Simulation summary

| Crystal | Space group | System | Functional | Remark | Result | measured |
|---|---|---|---|---|---|---|
| cubic NbCoSi | F$\bar{4}$3m, No. 216 | - | DFT-r2SCAN | - | formation energy -0.64 eV/atom | - |
| T-YTaO4 | I41/a | - | WC | doubtful: it includes the strain energy of another functional's geometry | formation energy -3.32 eV/atom | YTaO4 (M' monoclinic, P2/c): formation enthalpy -2067 kJ/mol (powder, 298 K, oxide melt solution calorimetry with literature oxide enthalpies) |
| rhombohedral Ta$_2$NbW$_3$ | R$\bar{3}$m, No. 166 | - | WC | doubtful: it includes the strain energy of another functional's geometry | formation energy 0.09 eV/atom | - |
| orthorhombic TiV$_2$MoN$_2$ | Imm2, No. 44 | - | PET-OMAD-S (machine-learned potential) | - | G$_{Hill}$ 69.87 GPa; E$_{VRH}$ 184.3 GPa; Poisson's ratio (Voigt–Reuss–Hill average) 0.319; longitudinal wave speed c$_L$ in a polycrystal 6.214 km/s; transverse elastic wave velocity in the polycrystal 3.204 km/s; θ$_D$ from elastic constants 478.4 K | - |
| tetragonal BaAu$_2$Al$_2$ | P4/nmm, No. 129 | - | WC | - | calculated band gap 0.00 eV | - |
| monoclinic CuSF | C2/m, No. 12 | - | HISS+SOC | - | calculated band gap 0.00 eV | - |
| TaIr5 | C2/m | - | AM05+SOC | - | DOS within ~0.4 eV of E$_F$ 0.836 states/eV per atom | - |
| A15 Mo3Ge | Pm-3n | - | DFT-PBEsol | - | formation energy -0.20 eV/atom | formation enthalpy -21 kJ/mol, or -0.0544 eV/atom |
| tetragonal Ni$_2$Al | I4/mcm, No. 140 | - | DFT-r2SCAN | - | formation energy -0.18 eV/atom | - |
| Po$_2$Bi$_2$S | - | sheet | HSE12 | - | ionization potential (IP) 5.36 eV | - |
| B1 yttrium(III) nitride | - | - | PET-OMat-S (machine-learned potential) | - | G$_{Hill}$ 118.7 GPa; E$_{VRH}$ 283.2 GPa; elastic stiffness constant C$_{11}$ 304.8 GPa; elastic stiffness constant C$_{12}$ 78.02 GPa; elastic stiffness constant C$_{44}$ 122.4 GPa; Poisson's ratio (Voigt–Reuss–Hill average) 0.193 | - |
| SnZnS2 | - | sheet, two layers, turned 180°, S over a hollow | HISS | - | DOS within ~0.2 eV of E$_F$ 0.202 states/eV per atom | - |
| Ni2N | Pnnm | - | SevenNet-0 (machine-learned potential) | doubtful: it relaxed to a cell whose proportions differ from the given one's by over 8% | G$_{Hill}$ 24.85 GPa; E$_{VRH}$ 71.79 GPa; maximum zone-centre vibrational frequency of the computational cell 443.2 1/cm; Poisson's ratio (Voigt–Reuss–Hill average) 0.445; longitudinal wave speed c$_L$ in a polycrystal 5.686 km/s; transverse elastic wave velocity in the polycrystal 1.793 km/s | - |
| tetragonal Fe$_3$Co$_2$Ir$_2$Cu | P4/mmm, No. 123 | periodic 2/2 multilayer | MACE-MPA-0 (machine-learned potential) | - | formation energy 0.05 eV/atom | - |
| wurtzite GaP | P63mc | - | DFT-r2SCAN | - | volume 20.3 A^3/atom | GaP (F-43m): volume 20.24 Å³/atom (diffraction) |
| Hf2CuPd | Pmm2 | 3 + 3 superlattice | DFT-r2SCAN | - | formation energy -0.42 eV/atom | - |
| L12 Pt$_3$Sn | Pm$\bar{3}$m, No. 221 | - | rVV10 | - | calculated band gap 0.00 eV | - |
| Mg4ZnSiAl4 | Pmma | 2 + 2 superlattice | WC | doubtful: it includes the strain energy of another functional's geometry | formation energy 0.03 eV/atom | - |
| orthorhombic Ag$_2$SiSTe$_2$ | Cmc2$_1$, No. 36 | - | PET-OMat-S (machine-learned potential) | - | G$_{Hill}$ 11.75 GPa; E$_{VRH}$ 32.13 GPa; maximum zone-centre vibrational frequency of the computational cell 412.3 1/cm; Poisson's ratio (Voigt–Reuss–Hill average) 0.368; longitudinal wave speed c$_L$ in a polycrystal 3.243 km/s; transverse elastic wave velocity in the polycrystal 1.483 km/s | - |
| cubic CdHfPd$_2$ | Fm$\bar{3}$m, No. 225 | - | MS-B86bl | - | calculated band gap 0.00 eV | - |
| tetragonal ordered CaCoSn$_{0.5}$Si$_{0.5}$ | P4mm, No. 99 | periodic 1/1 multilayer | PBEsol+DMFT | - | largest long-lived d-shell local moment in the paramagnetic state 0.246 Bohr magnetons; maximum short-time (τ = 0) d-shell moment 1.380 Bohr magnetons; quasiparticle mass renormalisation 1.336 | - |
| tetragonal ordered ZnSe$_{0.5}$S$_{0.5}$ | P$\bar{4}$m2, No. 115 | periodic 1/1 multilayer | DFT-HSE06 | - | ρ 4.665 g/cc; mean nearest-neighbour (NN) spacing 2.389 Å; a 3.934 Å; unit cell dimension c 5.561 Å; average nearest-neighbor distance around S (CN = 4) 2.369 Å; average nearest-neighbor distance around Se (CN = 4) 2.450 Å | - |
| monoclinic LaGdTa$_2$O$_8$ | P2, No. 3 | periodic 1/1 multilayer | DFT-HSE06 | - | net magnetic moment μ 0.58 μ_B/atom | - |
| orthorhombic EuCaMgPAs | Cmc2$_1$, No. 36 | - | DFT-PBEsol | - | DOS within ~0.4 eV of E$_F$ 1.592 states/eV per atom; spin polarisation near the Fermi level 97.90 %; maximum spin magnetic moment on a single atom 6.582 Bohr magnetons | - |
| Ti$_2$PSe$_2$ | - | sheet, 2L, parallel orientation, Se eclipsing Se | TM | - | DOS within ~0.2 eV of E$_F$ 0.392 states/eV per atom | - |
| orthorhombic MgGeSbAs | I2$_1$2$_1$2$_1$, No. 24 | periodic 1/1 multilayer | LC-ωPBE | - | calculated band gap 5.05 eV | - |
| InSn | P4/mmm | 1 + 1 superlattice | r2SCAN-L | - | DOS within ~0.4 eV of E$_F$ 0.518 states/eV per atom | - |
| trigonal ordered Ga$_{0.5}$Al$_{0.5}$Se$_{0.5}$S$_{0.5}$ | P3m1, No. 156 | - | r2SCANh | - | calculated band gap 2.31 eV | - |
| tetragonal MnB (manganese monoboride) | I4$_1$/amd, No. 141 | - | DFT-HSE06 | - | DOS within ~0.4 eV of E$_F$ 0.201 states/eV per atom; spin polarisation near the Fermi level -29.33 %; maximum spin magnetic moment on a single atom 2.632 Bohr magnetons | - |
| Ta3Nb3Zn2 | R-3 | 2 + 2 superlattice | MS-B86bl | doubtful: it includes the strain energy of another functional's geometry | formation energy 0.04 eV/atom | - |
| cubic NbIrSi | F$\bar{4}$3m, No. 216 | - | DFT-PBEsol | - | effective mass of electrons 0.20 m0 | - |
| monoclinic TiNiGeSi | Pm, No. 6 | - | DFT-PBEsol | - | volume 13.9 A^3/atom | - |